KIn3Ga2O8 (potassium indium gallium oxide) [R-3m] by HSE06 -> theoretical band gap 3.14 eV
Zn3N2 (zinc nitride) [C2/m] by HSE06 -> theoretical band gap 0.50 eV [observed: Zn3N2 (Ia-3): band gap = 0.99 eV (film, optical gaps extrapolated to remove the Moss-Burstein shift)]
CsPa3O2N4 [P21/c] by HSE06 -> theoretical band gap 2.49 eV
TlCu15Zn8Sn8S32 [P-4] by r2SCANh -> theoretical band gap 0.89 eV
Ba3SnO (barium tin oxide) [Imma] by HSE06 -> theoretical band gap 0.00 eV
In10Ga4Se21 [P31c] by HSE06 -> theoretical band gap 1.32 eV
SrSiP2 [P212121] by r2SCANh -> theoretical band gap 2.43 eV
Tl2LaHoO6 (thallium lanthanum holmium oxide) [Pc] by HSE06 (remark: 4f levels left out) -> theoretical band gap 2.22 eV